First-principles data

With rev-vdW-DF2, we obtain for zinc-blende PbSe an enthalpy of formation of -0.31 eV atom⁻¹. As measured, PbSe (cubic, Fm-3m) has a formation enthalpy of -100 kJ/mol (298 K). Calculations on GeSnO₃ (Amm2, #38) with SevenNet-l3i5 (machine-learned potential) (remark: without LO-TO splitting) yield a top zone-centre optical mode of 631 1/cm. With DFT-PBEsol, we obtain for Li₃In (I4/mmm, #139) (remark: without LO-TO splitting) a top zone-centre optical mode of 367 1/cm. Calculations on beta-Si₃N₄ (P6₃/m, #176) with PBE+D3(BJ) (remark: doubtful: it includes the strain energy of another functional's geometry) yield a ΔE relative to Fd-3m of -80.64 meV atom⁻¹. Calculations on ordered Sn₀.₁Ge₀.₁Si₀.₈C (R3m, #160) with GFN1-xTB (tight binding) yield a me* of 0.83 mₑ. Calculations on K6AuCuO2 (P-6m2) with DFT-PBEsol yield a calculated energy band gap of 0.87 eV. Calculations on a 2D sheet of TiSnSSe₃ (uniaxial ε = -1% along the shortest lattice translation) with DFT-PBE yield a lattice parameter along the a axis of 3.604 angstrom, a cell parameter along the b axis of 6.605 angstrom, a mean nearest-neighbor separation of 2.546 angstrom, a vertical height h between the lowest and highest atoms of 3.131 angstrom, a shortest bond length from Sn to its first coordination sphere of 2.653 angstrom and a d_max from Sn to its first coordination shell of 2.866 angstrom. With DFT-PBEsol, we obtain for VCoSi (F-43m, #216) a B0 of 208 GPa. Calculations on LiLa4CuO8 (Cmmm) with DFT (LDA) yield an enthalpy of formation of -3.17 eV atom⁻¹. Calculations on Ba₃Rh₂MnO₉ (P6₃/mmc, #194) with DFT-r2SCAN yield a net spin moment of 0.00 Bohr magnetons per atom. With DFT-PBE, we obtain for a 2D sheet of AgInI₂ (uniaxial ε = -0.8% along the shortest lattice translation) a lattice parameter along the a axis of 4.557 angstrom, a mean nearest-neighbor separation of 2.952 angstrom, a vertical height h between the lowest and highest atoms of 5.448 angstrom, a shortest bond length from Ag to its first coordination sphere of 2.863 angstrom and a d_max from Ag to its first coordination shell of 3.094 angstrom. With DFT-PBEsol, we obtain for YLuTa₂O₈ (P2, #3) (+1% (001) biaxial strain) a cell volume per atom of 12.0 A^3/atom. Calculations on Cu2CoGeS4 (I-42m) with PET-OMat-S (machine-learned potential) (remark: not the ground state) yield a cell volume per atom of 18.5 A^3/atom. Experimentally, it has a volume of 18.35 Å³/atom (diffraction). Calculations on TaTiSi₂ (Pmc2₁, #26) with PET-OMat-S (machine-learned potential) yield an enthalpy of formation of -0.62 eV atom⁻¹. With PBE+U, we obtain for Sr2Ni2GeO7 (P21) an enthalpy of formation of -2.06 eV atom⁻¹. Calculations on BiSbTe3 (C2/m) with PBE+D3 (remark: doubtful) yield a near-Fermi-level density of states (DOS, window half-width ≈ 0.2 eV) of 0.044 states/eV per atom. With DFT-PBEsol, we obtain for a 2D sheet of As₂O₃ a conduction band minimum below the vacuum level of 1.93 eV. With PBE+U, we obtain for LiMnPO4 (Pnma) a lattice parameter along the a axis of 10.57 angstrom, a cell parameter along the b axis of 6.166 angstrom and a c of 4.788 angstrom. In the lab, it shows a = 10.456 Å (olivine, powder XRD, on the paper's own axes). With DFT-PBEsol, we obtain for VCuCl₂F (P2/m, #10) a calculated energy band gap of 0.22 eV. Calculations on Dy2Co2In3 (Pnma) with DFT-PBE (remark: 4f levels left out) yield a calculated band gap on the k-point mesh, which may exceed the true gap (0 if below 0.1 eV) of 0.00 eV. With DFT-PBE, we obtain for ordered Sc₀.₇₅Al₀.₂₅N (Pm, #6) (-3% (010) biaxial strain) a lattice parameter along the a axis of 4.388 angstrom, a cell parameter along the b axis of 3.714 angstrom, a c of 6.133 angstrom, a ρ of 3.620 g/cm³, a mean nearest-neighbor separation of 2.053 angstrom and a shortest bond length from Sc to its first coordination sphere of 2.057 angstrom. Calculations on KBiO₂ (R-3m, #166) (pressure: 7.5 GPa) with DFT-r2SCAN (remark: doubtful) yield a hole effective mass (harmonic mean over directions) of 1.995 mₑ. Calculations on In2ScGa2AlN6 (Cm) (-0.5% uniaxial strain along [001]) with DFT-PBEsol yield a me* of 0.20 mₑ. Calculations on KScRu2O6 (P4/mmm) with DFT-r2SCAN yield a near-Fermi-level density of states (DOS, window half-width ≈ 0.2 eV) of 0.523 states/eV per atom. Calculations on MnFe4B2P (I4/mcm) with DFT-PBE yield a lattice parameter along the a axis of 5.468 angstrom and a c of 10.29 angstrom. With DFT-PBE, we obtain for ordered InP₀.₂₅As₀.₇₅ (Amm2, #38) a ρ of 5.149 g/cm³, a mean nearest-neighbor separation of 2.634 angstrom, a lattice parameter along the a axis of 4.336 angstrom, a cell parameter along the b axis of 8.678 angstrom, a c of 12.26 angstrom and a mean bond length between the In site and its 4 nearest neighbours of 2.656 angstrom. With DFT-PBE, we obtain for ordered Mg₀.₅Cd₀.₅S₀.₇₅Se₀.₂₅ (Cmmm, #65) (-2% (010) biaxial strain) (remark: without LO-TO splitting) a top zone-centre optical mode of 304 1/cm. With GFN1-xTB (tight binding), we obtain for PtS₂ (P-3m1, #164) (-1.6% (0001) biaxial strain) an E_strain of 0.427 meV atom⁻¹ and a direction-averaged in-plane stress σip (positive for tension) of -0.111 GPa. Calculations on CuBiO2 (Immm) (-2.25% biaxial strain in the (010) plane, other dimensions held) with vdW-DF-C09 (remark: doubtful) yield a hole effective mass (harmonic mean over directions) of 1.319 mₑ. Calculations on Mg₂Pb (Fm-3m, #225) with vdW-DF2 (remark: doubtful) yield a near-Fermi-level density of states (DOS, window half-width ≈ 0.2 eV) of 0.176 states/eV per atom. Calculations on TaTi₃Si₂Ge₂ (Pmmm, #47) with AM05 yield a near-Fermi-level density of states (DOS, window half-width ≈ 0.2 eV) of 0.633 states/eV per atom. With DFT-PBEsol, we obtain for K₂AgVSe₄ (Fddd, #70) (-3% (001) biaxial strain) a cell volume per atom of 26.7 A^3/atom. Experimentally, unstrained K2AgVSe4 (Fddd) has a volume of 28.67 Å³/atom (diffraction).